Compound	Space group	Method	Volume per atom [Å3/atom]	observed
wurtzite-derived ZnSiN₂	-	PBEsol	10.2	-
Sc₅Sn₃	P6₃/mcm	LDA	21.9	volume = 22.85 Å³/atom (diffraction)
Cd₄As₂I₃	Pa3̄	r2SCAN	31.5	volume = 30.46 Å³/atom (diffraction)
Eu3S4	I-43d	LDA	20.5	volume = 20.52 Å³/atom (diffraction)